Task: estimate the HSE06 result for BaTeBr [Immm].
Answer: formation energy -1.94 eV/atom

Q: What does r2SCAN-L give for TaWCN [Pmm2]?
A: The density of states within about 0.2 eV of the Fermi level is 0.072 states/eV per atom.

Q: What does r2SCAN give for triclinic Zn$_{3}$CdSb$_{4}$P$_{4}$ [P1]?
A: The mean distance from Zn to its 4 nearest neighbours is 2.638 Å.

Q: What does r2SCAN give for monoclinic LaRhGa [C2/m]?
A: The formation energy is -0.82 eV/atom.

Q: What does r2SCAN give for rhombohedral CdHgZn$_{3}$Se$_{5}$ [R3m] (in the unit cell of CdHgZn$_{3}$S$_{5}$)?
A: The calculated smallest direct gap is 1.058 eV.

Task: estimate the PET-OMat-S (machine-learned potential) result for CuInO2 [R-3m] (on the lattice of CuTlO2) (remark: without LO-TO splitting).
Answer: highest zone-center phonon frequency 537 cm-1
Measurements on unstrained CuInO2 (3-layer polytype, R-3m) find a highest zone-centre phonon of 678 cm⁻¹ (powder, Raman).

Q: What does AM05 give for Mn4Pd3Pt [P4/mmm] (remark: not the ground state; doubtful)?
A: The spin polarisation near the Fermi level is -40.85 %.

Q: What does WC give for tetragonal BeGaAlSe$_{4}$ [I$\bar{4}$] (+1.6% isotropic strain within the (001) plane)?
A: The volume is 22.4 Å³/atom.